First-principles data

rhombohedral GeTe | PET-MAD-S 1.6 (machine-learned potential) | mean atomic volume 27.8 Å3/atom [experimental value: GeTe (Fm-3m): volume = 27.27 Å³/atom (diffraction)]
SrBi3 (Pm-3m, #221) | SevenNet-0 (machine-learned potential) | mean atomic volume 32.6 Å3/atom
GaP | CHGNet 0.3.0 (machine-learned potential) | mean atomic volume 20.8 Å3/atom [experimental value: volume = 20.24 Å³/atom (diffraction)]
CaZn3Cu2 (P6/mmm, #191) | vdW-DF-cx | mean atomic volume 15.9 Å3/atom